Relaxed structures from a DFT study of interstitial Pd in MgAl2O4 (Fd-3m)

They can include metastable forms and reference structures, such as a clean host or a free molecule. Learned potentials proposed many of the starting structures, and made any amorphous part.

A periodic cell (Al52Mg26O104Pd, charge +4), relaxed in r2SCAN with forces of up to 0.15 eV/Å left:
183
Lattice="12.1271 4.0424 0 4.0424 0 12.1271 0 -12.1271 4.0424" pbc="T T T"
Al 6.06 2.013 0.003
Mg 9.084 1.036 1.022
O 10.018 -2.171 1.898
O 1.921 -2.131 1.931
O 4.145 0.111 1.933
O 12.241 0.112 1.927
Al 2.017 -4.047 2.033
Al 8.088 -2.01 2.045
Al 6.068 -0.005 2.03
Al 12.141 2.02 2.025
O 3.926 -4.17 2.146
O 6.187 -1.927 2.136
O 7.987 -0.118 2.13
O 10.228 2.136 2.138
Mg 7.054 -5.053 3.039
Mg 11.118 -1.012 3.028
Mg 3.031 -1.015 3.051
O 6.151 -8.207 3.932
O 3.92 -5.98 3.939
O 2.114 -4.173 3.941
O 10.236 -4.176 3.943
Al 12.119 -4.065 3.944
O 7.983 -1.919 3.932
O 6.181 -0.117 3.933
O 12.024 2.14 3.938
Al 8.057 -8.11 4.025
Al 2.026 -6.065 4.034
Al 10.065 -6.113 3.99
O 12.011 -5.954 3.967
Al 6.061 -2.028 4.047
Al 8.089 -0.002 4.043
Al 10.104 2.021 4.037
O 9.973 -8.01 4.118
O 8.158 -6.197 4.113
Al 4.029 -4.054 4.052
O 10.008 0.113 4.146
O 4.144 -10.213 4.175
O 1.854 -8.011 4.181
O 5.942 -3.944 4.156
O 12.206 -2.198 4.167
O 4.147 -2.139 4.16
O 1.897 0.15 4.167
O 8.2 1.914 4.156
Mg 1.051 -11.141 5.038
Mg 9.093 -3.037 5.037
Mg 5.069 1.007 5.04
Mg 5.052 -7.083 5.051
Mg 13.15 1.014 5.053
O 8.157 -8.008 5.942
O 9.888 -6.262 5.856
O 1.888 -6.19 5.944
O 10.007 1.926 5.941
O 5.938 -10.218 5.972
Al 2.051 -8.075 6.029
Al 10.07 -8.135 6.024
Al 8.029 -6.105 6.02
Al 6.025 -4.054 6.044
O 4.133 -3.951 5.958
O 5.949 -2.15 5.957
Al 12.12 -1.949 6.008
Al 10.108 0.037 6.039
O 8.206 0.114 5.955
Al 4.052 -10.116 6.064
Al 4.041 -2.034 6.061
Al 2.056 -0.023 6.077
Al 8.089 2.019 6.061
O 2.116 -9.961 6.203
O 3.902 -8.167 6.22
O 12.015 -8.153 6.187
O 6.158 -5.969 6.193
O 7.974 -4.17 6.161
O 2.13 -1.898 6.167
O 10.222 -1.898 6.152
O 3.94 -0.092 6.174
O 12.027 -0.106 6.181
O 12.235 -3.923 6.264
Mg 11.021 -5.343 6.889
Mg 7.077 -1.019 7.045
Mg 7.067 -9.117 7.084
Mg 3.013 -5.072 7.092
O 3.906 -9.945 8
O 10.231 -8.16 7.965
O 8 -5.927 7.976
O 6.144 -4.161 7.981
Al 7.979 -4.043 8.015
O 3.928 -1.914 7.966
Al 10.061 -1.918 8.015
O 12.018 -1.944 7.982
O 10.232 -0.092 7.961
Al 2.047 -10.135 8.072
O 1.973 -8.125 8.064
Al 4.11 -8.066 8.082
Al 12.123 -8.128 8.074
Al 6.06 -6.068 8.095
O 10.267 -3.9 8.1
Al 4.084 -0.054 8.111
Al 12.157 0.021 8.102
Al 14.147 2.025 8.086
O 5.956 -7.983 8.236
O 4.154 -6.186 8.221
O 12.248 -6.01 8.214
Al 12.298 -3.684 8.151
O 8.222 -2.186 8.152
O 6 0.065 8.221
O 14.042 0.115 8.192
O 12.243 1.917 8.185
Mg 9.061 -7.111 9.086
Mg 5.039 -3.008 9.094
Mg 9.105 1.024 9.098
O 8.167 -3.933 9.94
O 9.976 -2.052 9.943
O 4.013 -7.98 10.019
O 12.26 -7.948 9.98
O 5.946 -6.193 10.015
O 14.061 -6.053 10.005
O 12.138 -4.11 10.018
Mg 14.085 -3.686 10.004
O 4.181 0.065 10.034
O 12.236 0.116 9.989
O 14.035 1.915 9.986
Al 6.079 -8.1 10.14
Al 12.167 -6.122 10.129
Al 4.081 -5.971 10.134
Pd 10.13 -4.028 10.09
Al 8.054 -1.98 10.101
Al 6.085 -0.016 10.125
Al 14.146 0.02 10.104
Al 12.122 2.025 10.103
O 6.157 -9.995 10.231
O 7.97 -8.197 10.228
O 10.264 -6.015 10.23
O 3.949 -4.112 10.235
O 6.196 -1.934 10.215
O 7.999 -0.119 10.211
O 10.209 2.127 10.219
O 14.293 -1.851 10.256
Mg 11.128 -9.104 11.111
Mg 11.159 -0.988 11.139
Mg 15.159 2.995 11.122
Mg 7.053 -5.069 11.151
Mg 3.205 -9.306 11.277
O 7.99 -9.997 12.014
O 6.162 -8.213 12.023
O 14.271 -8.167 12.008
O 3.952 -5.925 12.038
O 12.049 -5.9 11.987
O 7.998 -1.932 11.997
O 6.208 -0.133 12.024
O 14.264 -0.072 12.04
O 12.002 2.121 12.012
Al 8.089 -8.092 12.131
O 10.25 -4.159 12.071
Al 4.055 -4.01 12.149
O 14.059 -3.948 12.088
Al 6.077 -2.029 12.146
Al 8.101 -0.005 12.138
Al 6.12 -10.148 12.162
O 10.013 -7.975 12.229
O 8.214 -6.168 12.225
Al 10.107 -6.11 12.17
Al 12.155 -4.036 12.23
O 12.251 -2.165 12.242
Al 14.176 -1.932 12.165
O 9.997 0.101 12.25
O 4.254 -10.319 12.329
O 5.966 -3.928 12.251
O 4.17 -2.119 12.259
Mg 5.068 -7.067 13.132
Mg 13.128 -7.097 13.147
Mg 9.058 -3.011 13.186
O 8.194 -7.972 14.028
O 10.002 -6.17 14.032
O 5.988 -10.242 14.083
O 12.281 -3.957 14.052
Al 4.082 -10.169 14.186
O 3.938 -8.225 14.218
O 11.999 -8.198 14.248
Al 10.1 -8.102 14.158
Al 8.08 -6.07 14.156
O 14.276 -5.96 14.23
Al 14.176 -4.061 14.157
O 6.167 -5.971 14.271
Mg 7.092 -9.091 15.167

A periodic cell (Al24Mg12O48Pd, charge +4), relaxed in r2SCAN with forces of up to 0.28 eV/Å left:
85
Lattice="-8.0847 -4.0424 4.0424 -4.0424 4.0424 8.0847 -4.0424 8.0847 -4.0424" pbc="T T T"
Al -4.015 6.123 -2.035
O -5.931 6.231 -1.94
O -9.981 3.993 -0.142
Al -6.018 6.079 -0.104
O -4.126 6.214 -0.139
Al -8.063 4.082 -0.034
O -5.935 8.005 0.023
O -3.935 1.917 0.11
O -6.142 4.216 0.089
O -7.912 5.998 0.088
Al -2.05 2.032 0.166
Mg -7.242 9.273 0.835
Mg -7.135 0.988 0.993
Mg -11.109 5.093 1.013
O -10.178 1.948 1.875
Al -6.073 4.013 1.94
O -7.947 4.213 1.886
Al -8.114 6.086 1.93
Al -2.02 0.037 2.038
O -3.936 0.148 1.961
O -2.177 1.931 2.01
Al -4.107 2.049 2.002
O -6.128 6.033 1.952
Al -10.095 0.093 2.086
O -6.044 2.164 2.15
O -4.205 3.948 2.12
O -12.234 3.989 2.141
O -8.068 8.014 2.111
Mg -5.699 8.002 2.133
O -8.221 -0.117 2.169
O -9.937 6.197 2.157
Mg -5.052 -1.029 3
Mg -9.052 3.054 3.007
O -8.274 -1.932 3.936
O -10.044 -0.149 3.935
O -4.33 2.232 3.895
O -5.98 4.216 3.915
O -7.946 6.245 3.892
Pd -5.891 6.202 3.936
O -9.933 7.969 3.92
Al -6.14 1.893 4.024
Al -4.016 4.041 4.031
Al -12.033 4.074 4.008
Al -10.157 6.085 4.041
Al -8.111 8.198 4.045
Al -8.114 -0.015 4.063
O -10.125 4.201 4.146
O -11.988 5.988 4.144
O -6.121 8.185 4.103
O -7.917 10.042 4.135
O -6.179 0.051 4.159
O -7.987 1.914 4.17
Mg -11.153 1.039 5.074
Mg -11.08 9.094 5.057
Mg -7.357 4.922 5.244
O -6.171 1.912 5.935
O -11.949 4.212 5.921
O -10.122 5.984 5.927
O -5.958 6.205 5.936
O -7.936 8.239 5.924
O -7.967 0.087 5.956
O -3.936 4.145 5.953
Al -6.066 0.013 6.06
Al -8.113 1.97 6.108
Al -10.132 4.007 6.115
Al -12.033 6.121 6.056
O -12.234 7.985 6.149
O -10.017 2.093 6.209
O -14.029 6.071 6.155
O -8.269 3.822 6.293
Mg -9.089 -0.98 7.099
Mg -5.075 3.06 7.087
Mg -9.053 7.124 7.076
O -8.191 2.093 8.024
O -10.012 3.92 8.025
O -12.222 6.226 7.954
Al -10.067 2.037 8.088
Al -14.109 6.195 8.09
O -10.25 0.11 8.199
O -12.055 1.905 8.226
Al -8.11 4.015 8.153
O -6.191 4.196 8.209
O -10.232 1.911 9.982
Al -10.099 0.015 10.087
Al -12.071 2.012 10.174

A periodic cell (Al24Mg12O48Pd), relaxed in r2SCAN with forces of up to 0.42 eV/Å left:
85
Lattice="-8.0847 -4.0424 4.0424 -4.0424 4.0424 8.0847 -4.0424 8.0847 -4.0424" pbc="T T T"
Al -4.193 6.121 -1.964
O -6.05 6.217 -1.894
O -9.977 3.914 -0.113
O -6.072 8.038 -0.079
Al -2.003 2.005 0
Al -8.077 4.092 -0.011
Al -6.16 6.13 0.036
O -4.338 6.235 -0.002
O -3.95 1.912 0.079
O -6.172 4.219 0.093
O -8.022 5.987 0.135
Mg -11.07 4.973 1.111
Mg -7.129 9.14 1.058
O -9.761 1.625 1.678
O -3.996 0.136 1.881
O -2.19 1.945 1.893
O -7.895 4.212 1.884
O -6.212 6.003 1.936
Al -2.115 0.051 2.047
Al -4.071 2.046 1.971
Al -6.012 4.143 1.988
O -8.052 -0.173 2.143
O -6.07 2.131 2.098
O -4.152 3.951 2.074
Al -8.114 6.073 2.077
Al -10.091 8.089 2.063
O -12.422 4.049 2.17
O -10.007 6.202 2.192
O -8.207 8.001 2.177
Mg -8.099 2.402 2.395
Mg -5.068 -1.016 3.02
Pd -10.216 2.973 2.989
Mg -5.039 7.04 3.019
O -9.935 -0.159 3.907
O -4.157 2.139 3.885
O -5.924 3.929 3.907
O -8.151 -1.976 3.952
Al -4.026 4.047 4.02
O -8.211 6.204 3.986
O -9.979 8.021 3.986
Al -8.019 -0.072 4.079
Al -5.993 1.999 4.116
Al -12.263 4.142 4.121
Al -10.121 6.144 4.108
Al -8.068 8.096 4.075
O -6.203 8.104 4.092
O -6.106 0.087 4.198
O -7.853 1.837 4.189
O -12.075 6.038 4.211
O -7.931 10.033 4.239
O -10.316 4.369 4.338
Mg -11.079 1.07 4.927
Mg -7.082 5.026 5.018
Mg -11.145 9.104 5.061
O -3.915 4.117 5.945
O -7.947 0.095 5.974
O -6.119 1.915 5.996
Al -8.072 2.015 6.04
O -12.048 4.206 6.036
O -10.217 6.03 6.033
Al -6.015 7.987 6.026
O -7.926 8.273 6.009
Al -10.095 4.057 6.081
Al -12.097 6.107 6.096
Al -14.135 8.072 6.065
O -9.985 2.111 6.153
O -8.173 3.917 6.155
O -5.911 6.128 6.158
O -14.028 6.172 6.193
O -12.243 8.001 6.189
Mg -9.113 -1.017 7.043
Mg -5.025 3.047 7.13
Mg -9.078 7.142 7.093
O -8.174 2.109 7.947
O -9.931 3.859 7.921
Al -10.073 1.969 8.05
Al -8.06 4.028 8.044
Al -14.112 6.022 8.042
O -12.142 6.206 7.994
O -10.216 0.085 8.18
O -11.989 1.898 8.187
O -6.194 4.157 8.199
Mg -11.04 4.893 8.93
O -10.179 1.877 9.973
Al -12.073 1.973 10.116

A periodic cell (Al24Mg12O48Pd), relaxed in r2SCAN with forces of up to 0.20 eV/Å left:
85
Lattice="-8.0847 -4.0424 4.0424 -4.0424 4.0424 8.0847 -4.0424 8.0847 -4.0424" pbc="T T T"
Al -4.151 6.022 -2.001
O -6.016 6.203 -1.923
O -9.947 4.008 -0.112
O -4.189 6.2 -0.127
O -5.98 8.006 -0.132
Al -2.025 2.032 0.012
Al -7.967 4.078 -0.034
Al -6.078 6.114 -0.005
O -3.951 1.94 0.112
O -6.076 4.279 0.114
O -7.974 5.969 0.09
Mg -11.141 5.074 1.018
Mg -7.067 9.117 1.028
Mg -6.765 0.948 1.166
O -3.972 0.151 1.898
O -10.385 1.92 1.898
O -2.138 1.937 1.906
O -7.964 4.138 1.865
O -6.229 5.964 1.884
Al -2.056 0.02 2.009
Al -4.012 2.076 2.034
Al -6.048 4.085 2.011
Al -8.113 6.055 1.99
O -12.285 3.926 2.077
O -4.123 3.996 2.146
O -10.02 6.195 2.062
O -8.208 7.978 2.114
O -8.116 -0.139 2.193
O -5.882 2.218 2.188
Mg -9.102 2.986 2.94
Mg -5.008 6.916 2.911
Mg -5.036 -0.998 3.044
O -10.008 -0.092 3.916
O -5.929 3.989 3.946
O -8.291 6.096 3.857
O -10.044 7.957 3.883
O -8.199 -1.904 3.964
Al -8.077 0.012 4.039
O -4.12 2.179 3.953
Al -12.132 4.041 3.98
O -10.234 4.115 4.031
Al -10.136 6.023 3.953
Al -8.169 7.985 4.038
O -6.152 0.151 4.131
O -7.967 1.928 4.116
Al -6.045 2.073 4.054
Al -4.02 4.072 4.052
O -12.041 5.951 4.099
O -8.106 9.962 4.109
O -6.372 7.69 4.235
Mg -11.129 1.038 5.002
Mg -7.077 5.141 5.009
Mg -11.111 9.115 4.999
O -11.983 4.1 5.84
O -10.168 5.91 5.799
O -7.975 0.135 5.923
O -6.179 1.929 5.929
Al -6.064 0.017 6.03
Al -8.083 2.046 6.022
Al -10.083 4.037 5.967
O -3.898 4.185 5.979
Al -12.061 6.088 6.013
O -8.099 8.167 5.965
O -9.984 2.138 6.122
O -8.168 3.949 6.122
O -14.08 6.298 6.139
O -12.221 8.011 6.131
Al -6.184 8.019 6.09
O -5.943 6.13 6.242
Mg -9.094 -0.978 7.048
Mg -5.123 3.091 7.021
Mg -9.243 7.009 7.098
O -8.177 2.153 7.931
O -9.957 3.928 7.911
O -11.536 6.363 7.862
Al -10.087 2.048 8.04
Al -8.077 4.068 8.04
Al -14.479 6.349 8.035
Pd -12.856 4.893 8.145
O -10.189 0.155 8.167
O -11.985 1.92 8.207
O -6.196 4.168 8.199
Al -10.054 0.077 10.047
O -10.183 1.952 9.973
Al -12.115 2.037 10.127

A periodic cell (Al52Mg26O104Pd, charge -2), relaxed in r2SCAN with forces of up to 0.11 eV/Å left:
183
Lattice="12.1271 4.0424 0 4.0424 0 12.1271 0 -12.1271 4.0424" pbc="T T T"
Mg 9.062 1.004 1.025
O 1.885 -2.136 1.92
O 4.146 0.099 1.888
O 12.224 0.119 1.932
Al 2.011 -4.04 2.008
O 9.962 -2.084 1.965
Al 8.06 -2.018 2.018
Al 6.052 -0.014 1.998
Al 12.097 2.029 2.031
O 3.927 -4.151 2.079
O 6.147 -1.926 2.117
O 7.949 -0.116 2.145
O 10.182 2.14 2.125
Mg 7.059 -5.06 3.018
Mg 3.039 -1.025 2.992
Mg 11.12 -1.003 3.061
O 6.154 -8.228 3.92
O 3.927 -5.961 3.852
O 11.965 -5.948 3.936
O 2.13 -4.166 3.888
O 7.945 -1.922 3.946
O 6.148 -0.13 3.931
O 11.982 2.138 3.92
Al 8.064 -8.107 4.031
Al 2.026 -6.103 3.981
Al 4.022 -4.057 4.007
O 10.174 -4.135 3.971
Al 6.036 -2.039 4.022
Al 8.058 -0.004 4.046
Al 10.062 2.055 4.02
O 1.899 -8.031 4.096
O 9.969 -7.969 4.148
O 8.152 -6.191 4.147
Al 10.066 -6.052 4.068
Al 12.106 -4.05 4.061
O 5.92 -3.944 4.121
O 4.129 -2.149 4.127
O 12.244 -2.146 4.142
O 1.895 0.043 4.103
O 9.971 0.135 4.12
O 8.154 1.909 4.146
O 4.157 -10.206 4.164
Mg 4.984 -7.111 4.979
Mg 13.172 1.046 4.986
Mg 0.934 -11.09 5.081
Mg 9.063 -3.022 5.116
Mg 5.045 1.006 5.05
O 2.015 -6.241 5.811
O 8.159 -8.01 5.919
O 9.959 -6.176 5.945
O 4.091 -3.952 5.929
O 12.242 -3.947 5.946
O 5.919 -2.169 5.929
O 9.981 1.949 5.902
O 5.96 -10.233 5.954
Al 4.049 -10.129 6.048
Al 2.035 -8.128 6.008
Al 5.989 -4.087 6.028
Al 2.04 -0.052 6.021
O 8.185 0.109 5.953
Al 10.169 0.056 5.986
O 2.138 -10.037 6.136
O 3.948 -8.243 6.142
Al 10.076 -8.067 6.058
Al 8.002 -6.111 6.055
O 6.042 -5.969 6.091
Al 4.029 -2.045 6.052
Al 12.198 -2.018 6.071
O 3.952 -0.145 6.146
O 12.07 -0.075 6.074
O 11.975 -8.199 6.173
O 7.896 -4.207 6.165
O 2.145 -1.921 6.16
O 10.23 -1.85 6.171
Mg 6.965 -0.978 7.026
Mg 7.045 -9.08 7.082
Mg 2.906 -5.078 7.063
Mg 11.073 -5 7.181
O 12.68 -1.752 7.812
O 10.307 0.053 7.824
O 3.935 -10.065 7.939
O 2.183 -8.297 7.895
O 7.673 -6.187 7.888
Al 2.024 -10.177 8.047
O 10.182 -8.18 7.96
Al 5.903 -6.127 8.025
O 6.061 -4.208 7.951
O 3.957 -1.87 7.966
Al 12.245 0.021 8.035
Al 4.018 -8.163 8.067
Al 12.101 -8.086 8.084
Al 7.932 -4.158 8.069
O 8.034 -2.206 8.113
Al 9.81 -1.701 8.083
Al 4.02 0.036 8.053
Al 14.183 2.065 8.102
O 5.847 -8.045 8.2
O 4.041 -6.214 8.201
O 12.26 -6.211 8.199
O 5.896 0.144 8.191
O 14.17 0.237 8.231
O 12.285 1.939 8.182
O 9.539 -4.882 8.325
Mg 9.096 -6.925 8.989
Mg 5.021 -3.025 9.082
Pd 11.3 -3.033 9.079
Mg 13.572 -3.036 9.097
Mg 9.11 0.857 9.184
O 9.55 -1.186 9.847
O 14.139 -6.308 9.945
O 4.075 -7.984 10.007
O 12.266 -8.014 9.992
O 5.897 -6.196 9.987
O 12.285 0.131 9.97
O 4.068 0.151 9.988
O 14.048 1.959 10.029
Al 8.08 -10.097 10.11
Al 6.039 -8.096 10.098
Al 12.229 -6.092 10.139
Al 9.81 -4.364 10.084
O 8.032 -3.861 10.056
Al 7.941 -1.913 10.098
Al 14.175 0.048 10.131
Al 5.921 0.07 10.148
Al 12.128 2.007 10.097
O 6.158 -9.999 10.217
O 7.97 -8.178 10.191
Al 4.045 -6.053 10.156
O 6.074 -1.857 10.223
O 10.213 2.095 10.216
O 10.299 -6.12 10.348
O 3.964 -4.127 10.258
O 14.327 -1.834 10.305
O 7.688 0.125 10.285
O 12.646 -4.313 10.359
Mg 11.09 -1.07 10.991
Mg 2.891 -9.079 11.109
Mg 11.11 -9.11 11.108
Mg 6.982 -5.09 11.157
Mg 15.153 3.052 11.152
O 7.97 -10.022 12.027
O 6.163 -8.191 12.002
O 14.265 -8.188 11.999
O 10.231 -4.218 11.994
O 7.915 -1.867 12.006
O 12.014 2.114 12.012
Al 6.034 -10.093 12.128
Al 8.092 -8.108 12.106
O 12.065 -5.996 12.096
O 3.957 -5.927 12.07
Al 12.185 -4.049 12.108
Al 6.012 -1.99 12.147
O 6.057 -0.109 12.08
O 14.266 -0.077 12.056
Al 8.034 0.032 12.112
Al 10.114 1.984 12.124
O 4.086 -10.184 12.211
O 8.203 -6.188 12.213
Al 10.178 -6.133 12.186
Al 4.031 -4.03 12.157
O 5.93 -3.907 12.249
O 12.233 -2.12 12.244
Al 14.15 -1.99 12.183
O 9.994 0.095 12.238
O 9.996 -8.029 12.271
O 4.119 -2.128 12.263
O 14.116 -3.874 12.366
Mg 9.094 -3.034 13.065
Mg 5.026 -7.117 13.15
Mg 13.163 -7.118 13.181
O 5.83 -10.147 14.022
O 8.172 -7.993 14.025
O 12.216 -3.916 14.046
Al 3.967 -10.06 14.136
O 9.99 -6.21 14.051
Al 8.081 -6.075 14.105
Al 10.082 -8.137 14.152
O 6.163 -5.96 14.213
Al 14.12 -4.004 14.204
O 3.89 -8.17 14.3
O 12.001 -8.219 14.262
O 14.212 -5.928 14.286
Mg 7.068 -9.157 15.116

A periodic cell (Al24Mg12O48Pd, charge -2), relaxed in r2SCAN with forces of up to 0.14 eV/Å left:
85
Lattice="-8.0847 -4.0424 4.0424 -4.0424 4.0424 8.0847 -4.0424 8.0847 -4.0424" pbc="T T T"
Al -6.108 7.987 -2.07
Al -4.066 5.976 -2.011
O -6.003 6.078 -1.962
O -6.025 7.901 -0.251
O -4.278 5.61 -0.236
Al -1.952 1.978 0.008
O -9.985 3.991 0.038
Al -6.053 5.976 -0.025
O -3.919 1.92 0.119
Al -8.108 4.029 0.091
O -7.924 5.923 0.126
O -6.251 4.036 0.165
Mg -7.079 1.025 1.042
Mg -6.824 9.097 1.08
Mg -11.046 5.055 1.257
O -3.928 0.098 1.908
O -10.213 1.869 1.944
O -2.12 1.938 1.919
O -6.137 5.912 1.914
Al -9.952 8.16 1.949
O -7.965 4.13 1.992
Al -8.018 6.076 2.019
O -9.832 6.376 1.957
O -8.154 -0.132 2.141
Al -4.031 1.98 2.085
O -12.373 3.86 2.059
Al -6.07 4.012 2.057
O -8.045 8.031 2.14
O -5.94 2.104 2.16
O -4.177 3.843 2.224
Mg -4.918 7.109 2.914
Mg -4.997 -1.038 3.071
Mg -9.215 3.064 3.167
O -10.432 4.568 3.365
O -9.9 -0.201 3.905
Al -12.289 4.464 3.878
Al -10.117 6.217 3.904
O -8.176 6.171 3.915
O -9.909 8.046 3.89
O -8.121 -1.958 3.97
Al -7.993 -0.037 4.043
O -4.113 2.083 4.001
O -5.941 3.911 3.97
Al -7.993 8.071 4.018
O -6.087 0.167 4.082
Al -6.038 2.027 4.051
Al -4.04 4.005 4.132
O -12.08 6.298 4.086
O -7.943 1.901 4.166
O -6.092 8.175 4.161
O -7.958 9.966 4.203
Pd -11.156 2.885 5.012
Mg -7.04 5.066 5.046
Mg -11.137 9.006 5.031
Mg -11.081 0.646 5.084
O -12.811 4.569 5.734
O -7.757 0.028 5.895
O -10.262 6.039 5.908
O -7.918 8.079 5.875
O -6.127 1.939 5.957
O -4.001 4.208 6.036
Al -12.267 6.216 6.049
Al -8.062 1.919 6.073
O -8.126 3.926 6.224
O -5.921 6.146 6.184
Al -14.22 8.161 6.214
Al -9.919 4.29 6.25
O -14.213 6.378 6.335
O -12.278 8.046 6.259
O -9.759 1.318 6.409
Mg -9.199 -0.687 6.968
Mg -5.01 3.003 7.126
Mg -9.069 7.157 7.098
O -8.142 2.142 8.026
O -9.939 3.93 8.045
O -12.253 6.17 7.988
Al -10.095 1.921 8.104
Al -8.041 4.016 8.126
Al -14.151 6.08 8.149
O -12.001 1.901 8.226
O -6.174 4.139 8.194
O -10.273 0.031 8.409
O -10.209 1.939 10.04
Al -12.115 2.025 10.129
Al -14.11 4.011 10.098

A periodic cell (Al52Mg26O104Pd, charge -2), relaxed in r2SCAN:
183
Lattice="12.1271 4.0424 0 4.0424 0 12.1271 0 -12.1271 4.0424" pbc="T T T"
Mg 9.104 1.02 1.021
O 10.008 -2.175 1.948
O 1.92 -2.097 1.939
O 4.173 0.082 1.906
Al 8.091 -2.037 2.027
Al 6.078 -0.02 1.991
O 12.268 0.129 1.976
Al 2.038 -4.002 2.098
O 6.181 -1.916 2.138
O 7.985 -0.117 2.114
Al 12.147 2.027 2.071
O 3.931 -4.111 2.181
O 10.235 2.137 2.153
Mg 7.055 -5.063 3.097
Mg 3.045 -0.995 3.071
Mg 11.138 -1.034 3.05
O 12.043 -5.995 3.925
O 7.969 -1.909 3.927
O 6.184 -0.1 3.91
O 6.196 -8.115 4.026
O 3.933 -5.919 3.962
O 10.233 -4.193 3.957
O 2.135 -4.124 3.992
Al 12.172 -4.081 4.026
Al 6.074 -2.013 4.049
Al 8.074 0.013 4.01
O 12.055 2.13 3.989
Al 6.061 -10.082 4.052
Al 8.085 -8.057 4.081
O 1.966 -7.98 4.116
Al 2.025 -6.053 4.076
Al 10.136 -6.083 4.082
Al 4.038 -4.024 4.103
O 12.25 -2.176 4.143
O 9.966 0.096 4.101
Al 10.139 2.006 4.062
O 4.165 -10.237 4.176
O 10.009 -7.981 4.19
O 8.218 -6.157 4.197
O 5.954 -3.922 4.191
O 4.189 -2.111 4.159
O 8.219 1.919 4.152
Mg 9.039 -3.099 5.011
Mg 1.03 -11.127 5.061
Mg 5.031 -7.028 5.096
Mg 5.13 1.058 5.053
Mg 13.217 0.98 5.276
O 5.983 -10.234 5.946
O 12.29 -4.043 5.862
O 8.172 0.091 5.904
Al 2.061 -8.105 6.027
O 8.226 -7.966 5.983
O 1.914 -6.21 5.95
O 10.017 -6.167 5.992
O 4.15 -3.913 6
O 5.966 -2.11 5.973
O 2.214 -1.65 6.005
Al 10.037 -0.124 5.976
O 10.015 1.889 5.95
Al 4.07 -10.133 6.057
O 2.174 -10.021 6.137
Al 10.124 -8.075 6.097
Al 8.087 -6.055 6.093
Al 6.039 -4.033 6.097
Al 12.099 -2.116 6.062
Al 4.058 -1.962 6.059
O 10.151 -2.023 6.106
O 11.865 -0.201 6.071
Al 8.142 1.994 6.101
O 3.977 -8.224 6.156
O 12.03 -8.19 6.196
O 6.174 -5.94 6.192
O 7.948 -4.161 6.196
O 4.02 -0.011 6.188
Mg 7.108 -9.116 7.051
Mg 11.13 -4.971 7.091
Mg 7.106 -1.001 7.091
Mg 2.913 -5.031 7.196
O 13.828 0.516 7.372
O 10.115 -0.2 7.814
O 3.986 -10.036 7.94
O 2.219 -8.266 7.908
O 11.887 -2.462 7.852
Al 11.949 0.376 7.904
Al 2.05 -10.099 8.037
O 10.238 -8.193 8.004
O 7.946 -5.964 7.988
O 6.151 -4.159 8.004
O 3.923 -1.86 7.968
Al 14.115 2.167 7.953
Al 4.114 -8.128 8.067
Al 12.153 -8.067 8.097
Al 6.057 -6.08 8.094
Al 8.044 -4.061 8.118
Al 10.096 -2.111 8.053
Al 4.079 0.057 8.072
O 12.177 2.209 8.14
O 1.928 -11.936 8.159
O 6.033 -7.988 8.163
O 4.183 -6.216 8.214
O 12.241 -6.125 8.196
O 9.888 -4.038 8.237
O 8.169 -2.167 8.207
O 5.986 0.118 8.211
Mg 9.084 -7.061 9.079
Mg 5.048 -3.008 9.092
Pd 13.104 -1.16 9.061
Mg 13.2 -3.416 9.159
Mg 9.316 0.948 9.191
O 11.415 0.502 9.788
O 4.341 -8.134 9.949
O 12.262 -7.911 9.981
O 5.987 -6.215 10.012
O 14.049 -6.078 9.983
O 8.147 -3.941 10.039
O 9.977 -2.169 9.992
O 4.176 0.113 9.988
O 14.003 1.977 9.958
Al 2.09 -11.987 10.071
Al 6.156 -8.125 10.097
Al 4.075 -6.199 10.145
Al 12.097 -6.064 10.129
Al 10.063 -4.06 10.132
Al 8.093 -2.028 10.114
Al 6.099 0.004 10.112
Al 12 2.155 10.073
O 6.275 -10.023 10.245
O 8.042 -8.208 10.245
O 6.172 -1.906 10.228
O 8.005 -0.117 10.221
O 10.174 -5.988 10.251
O 4.032 -4.178 10.305
O 11.943 -4.227 10.298
Al 14.359 0.218 10.313
O 14.509 -2.69 10.468
Mg 11.013 -8.931 11.035
Mg 11.23 -1.005 11
Mg 3.041 -8.955 11.118
Mg 7.039 -5.056 11.149
Mg 15.178 3.075 11.127
O 6.227 -8.212 12.039
O 14.296 -8.091 11.994
O 7.974 -1.915 12.027
O 6.188 -0.113 12.019
O 12.019 2.16 12.013
O 8.057 -10.02 12.073
O 4.028 -5.969 12.115
O 11.967 -5.987 12.059
O 10.18 -4.162 12.053
Al 6.072 -2.011 12.146
O 14.34 -0.141 12.113
Al 8.122 -0.016 12.124
O 4.187 -10.17 12.243
Al 6.125 -10.111 12.151
Al 8.102 -8.089 12.177
Al 10.066 -6.044 12.155
Al 4.123 -4.096 12.227
Al 12.099 -4.08 12.195
Al 14.184 -2.156 12.164
O 10.027 0.092 12.227
O 9.967 -7.919 12.291
O 8.167 -6.146 12.27
O 5.991 -3.912 12.306
O 12.254 -2.174 12.272
O 4.153 -2.133 12.258
O 13.981 -4.096 12.412
Mg 13.143 -7.049 13.149
Mg 5.123 -7.115 13.206
Mg 9.089 -3.017 13.158
O 5.981 -10.22 14.055
Al 4.059 -10.115 14.147
O 8.149 -7.888 14.08
O 9.962 -6.115 14.08
O 12.197 -3.946 14.119
Al 10.057 -7.972 14.227
Al 8.056 -6.012 14.178
Al 14.13 -4.095 14.22
O 10.045 -9.758 14.348
O 3.946 -8.225 14.276
O 11.998 -8.106 14.308
O 14.271 -6.006 14.319
O 6.17 -5.908 14.3
Mg 7.132 -9.12 15.157
